At the r²SCAN+U level, Cu5V2O10 (space group P21/c) shows a G of 36 GPa and a Young's modulus E of 90 GPa.
At the DFT-r2SCAN level, the (001) C<sub>2</sub>Ca<sub>11</sub>N<sub>10</sub> surface (space group P4<sub>2</sub>/mnm, #136) (remark: about 0.7 eV more on a face of like energy; a learned potential puts a cut that couldn't be used 0.33 J/m² lower) shows a depth of the conduction band minimum below the vacuum level in semilocal DFT of 1.60 eV and an ionization potential (semilocal DFT) of 2.74 eV.
According to r²SCAN+rVV10, Sb<sub>3</sub>Tl<sub>3</sub>Y<sub>10</sub> (space group P-62m, #189) has a particle elongation (Gibbs–Wulff construction) of 1, an equilibrium crystal shape (ECS) flatness of 1.17, an area fraction of the dominant facet family in the Wulff shape of 31 %, a surface energy weighted by Wulff facet area fractions of 1.20 J/m^2, a formation energy at a particle size of 5 nm of -0.565 eV/atom and an equilibrium morphology sphericity of 0.96.
According to r²SCAN+rVV10, Bi<sub>16</sub>Ca<sub>16</sub>Mg<sub>7</sub>Re (space group P1, #1) has an average volume per atom of 30.8 A^3/atom.
At the r²SCAN+U level, the (010) surface of YMoO3 (space group Pnma) (on: cation) shows an energy of adsorption of NH<sub>3</sub> at a metal or metalloid ion site of -1.30 eV.
At the DFT-HSE06 level, CaSe2O5 (space group Pbca) shows a formation energy from the elements of -1.46 eV/atom.
According to r²SCANh, Ag<sub>8</sub>AlGa<sub>7</sub>O<sub>16</sub> (space group C2/m, #12) has a magnetic moment per atom of 0.00 μB/atom.
At the DFT-r2SCAN level, a neutral vacant N site (Va<sub>N</sub>) in BN<sub>2</sub>Ti<sub>4</sub> (space group C2/m, #12) (nitrogen chemical potential at its upper limit) shows an energy of formation of 4.39 eV.
At the r²SCAN+rVV10 level, NaHf2(AsO4)3 (space group R-3c) shows a bulk modulus B of 89 GPa.
At the DFT (LDA) level, C54 titanium digermanide (space group Fddd, #70) (compare: mixture) shows a volume V calculated within the local density approximation (LDA) of 15.08 A^3/atom and an E<sub>f</sub> (LDA) of -0.523 eV/atom. Measurements on TiGe2 (Fddd) find a volume of 15.97 Å³/atom (diffraction).
At the r²SCAN+U level, a neutral O vacancy in Li2CuW2O8 (space group P-1) (O-rich) shows an energy of formation of 3.61 eV.
According to DFT-PBEsol, Nb3Te4 (space group P63/m) has a G of 43 GPa and a Young's modulus E of 107 GPa.
According to r²SCAN+U, GeMgNiO<sub>4</sub> (space group Pnma, #62) has a bulk modulus B of 134 GPa.
According to DFT-r2SCAN, Ge<sub>3</sub>La<sub>2</sub>Ni<sub>4</sub>Zn (space group P-4m2, #115) has a G of 38 GPa and a Young's modulus E of 103 GPa.
According to r²SCAN+rVV10, Ag<sub>8</sub>CoS<sub>8</sub>Sn<sub>3</sub>Te<sub>4</sub> (space group Fmm2, #42) has a G of 11 GPa and a Young's modulus E of 30 GPa.
According to G0W0 with spin-orbit coupling, sodium tetrabromogallate (space group Pnma, #62) has a computed bandgap of 6.21 eV.